Formula, Symmetry, Theory, Remark, Result, expt.
Au2Al2Se3S, P1, DFT-PBEsol, -, electron effective mass 0.26 m0, -
AgInTe2, R3m, DFT-PBEsol, without LO-TO splitting, ω_max(Γ) 179 1/cm, AgInTe2 (I-42d): highest zone-centre phonon 168 cm⁻¹ (far-infrared reflectivity)